Simulation summary

[PBE] RbHgF3 [Pm-3m, cubic], (001)-plane biaxial strain: +1%: average volume per atom = 20.0 Å^3/atom [experimental value: unstrained RbHgF3 (Pm-3m): volume = 17.86 Å³/atom (diffraction)]
[PBE] FeAsS [P21/c], -3% biaxial strain in the (100) plane (remark: doubtful): hole conductivity effective mass (directional harmonic mean) = 0.948 m_0, strain energy = 34.66 meV per atom, half-trace of the in-plane stress tensor (compression negative) = -13.45 GPa
[WC] ordered Mg0.375Cd0.5Hg0.125Se [Pm, monoclinic], (010)-plane biaxial strain: -1%: theoretical Eg^dir = 0.806 eV
[r²SCAN] PbTiTe3 [R3m, rhombohedral]: DOS near EF (about ±0.2 eV) = 0.488 states/eV per atom
[optB86b-vdW] Rh2Co4Ni [Imm2, orthorhombic], (100)-plane biaxial strain: -2.4%: magnetization M = 1.06 Bohr magnetons per atom
[rev-vdW-DF2] ordered PdSe1.5S0.5 [P21, monoclinic], (001)-plane biaxial strain: +1.5%: a = 5.974 Å, lattice parameter b = 5.875 Å, lattice constant c = 6.972 Å, theoretical density = 6.540 g/cc, mean NN distance = 2.383 Å, shortest Se nearest-neighbour distance = 2.271 Å
[PBE] Cd2InO [Cmcm, orthorhombic]: DOS near EF (about ±0.2 eV) = 0.287 states/eV per atom
[SCAN] NiIrZnSi [F-43m, cubic], pressurized to 6 GPa: average volume per atom = 12.0 Å^3/atom